First-principles data

We ran DFT-PBEsol on Mg substituting for Ag (next to 2 Ag, 6 Mo and 4 Pt) in WMo3Pt2Ag2 in Pm (25% Mg) and found that its N(E) within ~0.4 eV of E_F is 0.796 states/eV per atom.
When Ti2NbN3 in Immm is calculated with PET-OMat-S (machine-learned potential), the volume is 10.1 A^3/atom.
We ran DFT (r2SCAN) on W substituting for Ta in HfTaC2 in R-3m (25% W) and found that its cell length a is 3.196 Å, its unit cell dimension c is 15.73 Å, its average distance from the impurity site to the 6 nearest atoms is 2.227 Å and its relative change in mean atomic volume is -1.052 %.
When Pt2Si3 in P6_3/mmc is calculated with DFT (LDA), the N(E) within ~0.4 eV of E_F is 0.298 states/eV per atom.
In the lab, TlSbTe2 (R-3m) shows a = 4.425, c = 23.302 Å (CsCl2I type) and a density of 7.34 g/cm³ (X-ray density). When TlSbTe2 in R-3m is calculated with DFT-PBE, the cell length a is 4.498 Å, the unit cell dimension c is 23.83 Å, the density is 6.937 g/cm^3, the mean nearest-neighbor separation is 3.195 Å and the closest atom–atom distance is 3.115 Å.
We ran SCAN on Cs4Bi2AsCl3 in Cm (remark: doubtful: it includes the strain energy of another functional's geometry) and found that its heat of formation is -1.18 eV per atom.
We ran PET-MAD-S 1.6 (machine-learned potential) on TiMoW2Ge8 in Pm and found that its incompressibility is 148 GPa.
When the (10-10) HfTi2N3 surface in P-3m1 (5.4 Å film) is calculated with DFT-PBE, the work function φ is 4.10 eV.
We ran MACE-MPA-0 (machine-learned potential) on Au4Ag in R-3m and found that its incompressibility is 122 GPa.
We ran PBE+rVV10L on the (100) t-HfO2 surface (5.4 Å film) (remark: doubtful: it includes the strain energy of another functional's geometry) and found that its γ_surf is 2.01 J/m^2.
We ran r2SCAN+SOC on a neutral Ag vacancy in Pt3Ag in Cmmm (under +0.5% of biaxial strain in the (110) plane, 32-atom cell) and found that its N(E) within ~0.4 eV of E_F is 0.869 states/eV per atom.
We ran rSCAN on CsRb3Se6 in Cm (remark: doubtful: it includes the strain energy of another functional's geometry) and found that its heat of formation is -0.93 eV per atom.
We ran PET-OMat-S (machine-learned potential) on the (10-10) surface of LiZrTa in P63/mmc (4.1 Å film) and found that its γ_surf is 1.32 J/m^2.
Measurements on AgCl (Fm-3m) find an ionisation energy of 6 eV (photoemission threshold). We ran DFT-PBE on the (110) NaCl-type AgCl surface (9.6 Å film) and found that its ionisation energy is 5.42 eV.
We ran DFT-PBE on Na replacing Hf (NaHf) in HfZrTi2N4 in P2/m (1 in 4) and found that its cell length a is 5.395 Å, its unit-cell edge length b is 3.128 Å, its unit cell dimension c is 5.412 Å, its average distance from the impurity site to the 6 nearest atoms is 2.304 Å and its relative change in mean atomic volume is -0.298 %.
We ran DFT-PBE on a neutral vacancy on the Sn sublattice (VSn) in a sheet of ZrSnTe4 (36-atom cell) and found that its N(E) within ~0.4 eV of E_F is 0.352 states/eV per atom.
We ran DFT-PBEsol on Hf3As2S3 in P-62m and found that its N(E) within ~0.4 eV of E_F is 0.183 states/eV per atom.
We ran PET-OMat-S (machine-learned potential) on a neutral Sr interstitial (Sr_i) in rock salt SrO in Fm-3m (32-atom cell, Sr-rich) and found that its formation enthalpy is 6.72 eV.
We ran DFT (r2SCAN) on a neutral vacancy on the B sublattice (VB) (next to 2 B, 3 Co, 2 Fe and 2 Ni) in FeCo2NiB4 in Amm2 (24-atom cell, from the pure elements) (remark: doubtful) and found that its formation enthalpy is 1.16 eV.
We ran PET-OMAD-S (machine-learned potential) on HfTi2Ta3N6 in Pmm2 and found that its heat of formation is -1.54 eV per atom.
Experiment gives CaCrO4 (I41/amd) a formation enthalpy of -1402 kJ/mol (powder, 298 K, solid/gas equilibrium). We ran WC on CaCrO4 in I4_1/amd and found that its heat of formation is -2.53 eV per atom.
We ran PET-OMat-S (machine-learned potential) on Li4Cl3Br in C2/m (remark: without LO-TO splitting) and found that its highest Γ-point phonon frequency is 380 cm-1.
When the (11-20) MnZnTe2 surface in R3m (4.3 Å film) is calculated with DFT-PBEsol (remark: not the ground state), the largest on-site spin moment is 4.268 μ_B.
Measurements on KO3Cl (P21/m) find a band gap of 8.0 eV (reflection and photoemission yield spectra). When KO3Cl phase II in R3m is calculated with DFT-PBEsol, the calculated largest energy gap near the Fermi level is 5.001 eV and the calculated gap between the highest occupied and lowest unoccupied levels is 5.001 eV.